DFT results

In experiments on unstrained O2Ti (P42/mnm), the C33 is 480 GPa, the C44 is 124 GPa, the Poisson's ratio is 0.28 (296 K, purity 99.6%, sample density 4.01 g/cm3) and the longitudinal speed of sound is 9.26 km/s (Voigt-Reuss-Hill average of measured elastic constants). In experiments on unstrained O2Ti (rutile, P42/mnm), the transverse speed of sound is 5.04 km/s and the Debye temperature is 760 K.
Task: estimate the DFT (r2SCAN) result for tetragonal O2Ti in P42/mnm, No. 136 (in the unit cell of SnO2).
Answer: elastic constant C33 266.4 GPa, elastic constant C44 93.71 GPa, Poisson's ratio (Hill average) 0.181, longitudinal speed of sound in a polycrystal 7.732 km/s, transverse speed of sound in a polycrystal 4.825 km/s and elastic Debye temperature 688.5 K

Measurements on HfO2 (phase not stated) find a Poisson's ratio of 0.25 (bulk value).
Task: estimate the DFT-PBE result for rutile HfO2 in P42/mnm, No. 136 (remark: doubtful).
Answer: elastic constant C33 466.5 GPa, Poisson's ratio (Hill average) 0.289 and longitudinal speed of sound in a polycrystal 6.196 km/s